Simulation summary

Q: What does optB86b-vdW give for Mn3Mo [Immm] (-2.4% biaxial strain in the (001) plane)?
A: The D(E) averaged from about 0.2 eV below to about 0.2 eV above E_F is 1.528 states/eV per atom, the average Fermi velocity is 2.293 10⁵ m/s, the spin polarisation near the Fermi level is 47.62 % and the highest spin magnetic moment among all atomic sites is 1.405 μ_B.

Task: estimate the r²SCAN+rVV10+SOC result for GaPt2Mg4Si [P-6m2].
Answer: D(E) averaged from about 0.2 eV below to about 0.2 eV above E_F 0.148 states/eV per atom

Q: What does OFR2 give for B2 InRh (+1.6% biaxial strain parallel to (110))?
A: The D(E) averaged from about 0.2 eV below to about 0.2 eV above E_F is 0.568 states/eV per atom, the average Fermi velocity is 4.162 10⁵ m/s, the strain energy is 5.342 meV per atom and the average in-plane stress (tensile positive) is 3.313 GPa.

Q: What does HSE give for PdScGe [P-62m]?
A: The D(E) averaged from about 0.2 eV below to about 0.2 eV above E_F is 0.435 states/eV per atom.

Task: estimate the HSE result for Ga5IrHf [P4/mmm].
Answer: D(E) averaged from about 0.2 eV below to about 0.2 eV above E_F 0.311 states/eV per atom

Q: What does HSE give for Zn3InAu2 [P-4m2] (remark: doubtful)?
A: The D(E) averaged from about 0.2 eV below to about 0.2 eV above E_F is 0.290 states/eV per atom.

Task: estimate the rev-vdW-DF2 result for Ga3NAs2 [P3m1] (+1.2% biaxial strain in the (10-10) plane).
Answer: D(E) averaged from about 0.2 eV below to about 0.2 eV above E_F 0.097 states/eV per atom

Q: What does PBEsol+U give for IrCeSi3 [I4mm]?
A: The D(E) averaged from about 0.2 eV below to about 0.2 eV above E_F is 1.270 states/eV per atom and the spin polarisation near the Fermi level is 23.71 %.

Q: What does HSE give for Ga4N3P [P3m1]?
A: The D(E) averaged from about 0.2 eV below to about 0.2 eV above E_F is 0.039 states/eV per atom.

Q: What does GGA-PBEsol give for NbWSi [Fmmm] (on the lattice of HfWSi)?
A: The D(E) averaged from about 0.2 eV below to about 0.2 eV above E_F is 0.832 states/eV per atom, the orientationally averaged unscreened plasma frequency is 4.235 eV and the mean ρ_0 × λ over crystal directions is 10.75 10⁻¹⁶ Ω m².

Task: estimate the optB86b-vdW result for fcc silver (-1.5% biaxial strain parallel to (111)).
Answer: D(E) averaged from about 0.2 eV below to about 0.2 eV above E_F 0.262 states/eV per atom, average Fermi velocity 14.25 10⁵ m/s, orientationally averaged unscreened plasma frequency 9.202 eV, intraband plasma energy for polarisation parallel to the basal plane 9.232 eV, unscreened plasma frequency along c 9.142 eV and mean ρ_0 × λ over crystal directions 8.405 10⁻¹⁶ Ω m²
In experiments on unstrained Ag (Fm-3m), the plasma energy is 9.2 eV (optical constants), the plasma energy is 9.2 eV (Drude plasma energy) and the plasma energy is 9.1 eV (Drude model parameter).

Task: estimate the r²SCAN+rVV10 result for TaTi5 [P-62m].
Answer: D(E) averaged from about 0.2 eV below to about 0.2 eV above E_F 1.341 states/eV per atom

Task: estimate the WC result for AlRuY2 [P4/mmm].
Answer: D(E) averaged from about 0.2 eV below to about 0.2 eV above E_F 0.531 states/eV per atom and average Fermi velocity 4.729 10⁵ m/s

Task: estimate the HSE result for Pt4Ti3 [I4/mmm] (constrained to the Ti3Cu4 lattice).
Answer: D(E) averaged from about 0.2 eV below to about 0.2 eV above E_F 0.629 states/eV per atom

Q: What does GGA-PBEsol give for ZnCuIrSr [R3m] (-0.5% uniaxial deformation along [1-100])?
A: The D(E) averaged from about 0.2 eV below to about 0.2 eV above E_F is 0.449 states/eV per atom, the average Fermi velocity is 4.779 10⁵ m/s, the strain energy is 0.218 meV per atom and the applied uniaxial stress (σ > 0 for tension) is -0.687 GPa.

Q: What does N12 give for Mo2H [C2/m]?
A: The D(E) averaged from about 0.2 eV below to about 0.2 eV above E_F is 0.761 states/eV per atom and the average Fermi velocity is 4.763 10⁵ m/s.

Task: estimate the HSE result for HgCu2LaSi [I4mm].
Answer: D(E) averaged from about 0.2 eV below to about 0.2 eV above E_F 0.386 states/eV per atom

Q: What does GGA-PBEsol give for Sn2AgMgSr [I-4m2] (+3% strain along [001], no Poisson relaxation)?
A: The D(E) averaged from about 0.2 eV below to about 0.2 eV above E_F is 0.229 states/eV per atom, the strain energy is 6.548 meV per atom and the applied uniaxial stress (σ > 0 for tension) is 2.578 GPa.

Task: estimate the r²SCAN result for Ga2InSbN4 [R3m].
Answer: D(E) averaged from about 0.2 eV below to about 0.2 eV above E_F 0.368 states/eV per atom

Task: estimate the HSE result for SrMg3Cu2 [P6/mmm].
Answer: D(E) averaged from about 0.2 eV below to about 0.2 eV above E_F 0.514 states/eV per atom

Task: estimate the PBEsol+SOC result for β-erbium dihydride (-2% biaxial strain parallel to (110)).
Answer: D(E) averaged from about 0.2 eV below to about 0.2 eV above E_F 2.126 states/eV per atom, highest spin magnetic moment among all atomic sites 2.403 μ_B and magnitude of the largest atomic orbital magnetic moment 3.054 μ_B
In experiments on unstrained ErH2 (Fm-3m), the ordered moment is 2.75 μB (powder, for Er, 166Er Mössbauer hyperfine field).

Q: What does GGA-PBEsol give for TiVCSi [Pmm2]?
A: The D(E) averaged from about 0.2 eV below to about 0.2 eV above E_F is 0.628 states/eV per atom.

Q: What does SG4 give for Cu4Hg [I4/m] (-1% uniaxial deformation along [110])?
A: The D(E) averaged from about 0.2 eV below to about 0.2 eV above E_F is 0.286 states/eV per atom, the strain energy is 0.353 meV per atom and the applied uniaxial stress (σ > 0 for tension) is -0.574 GPa.

Q: What does SCAN give for VTaZrSi6 [P2]?
A: The D(E) averaged from about 0.2 eV below to about 0.2 eV above E_F is 0.250 states/eV per atom.